tetragonal Al4P2AsSb (#111) | GFN1-xTB (tight binding) | volume 22.2 Å³/atom
Ni (Im-3m) | PBE | volume 11.0 Å³/atom; vs measured: Ni (Fm-3m): volume = 10.94 Å³/atom (293 K, diffraction)
monoclinic PdPt3Ge2Si2 (#6), -1.2% equibiaxial strain in (001) | MACE-MPA-0 (machine-learned potential) | volume 15.7 Å³/atom
rock-salt aluminum antimonide | RPBE | volume 24.4 Å³/atom; vs measured: AlSb (F-43m): volume = 28.86 Å³/atom (diffraction)
CSi9 (R3m) | r2SCAN | volume 18.2 Å³/atom
alpha-copper indium diselenide, +1.5% equibiaxial strain in (001) | PBEsol | volume 24.3 Å³/atom; vs measured: unstrained CuInSe2 (I-42d): volume = 24.26 Å³/atom (diffraction)
layered perovskite Sr2MoO4, -3% equibiaxial strain in (001) | PBEsol | volume 13.3 Å³/atom
orthorhombic Ru3Pt (#44) | r2SCAN | volume 14.0 Å³/atom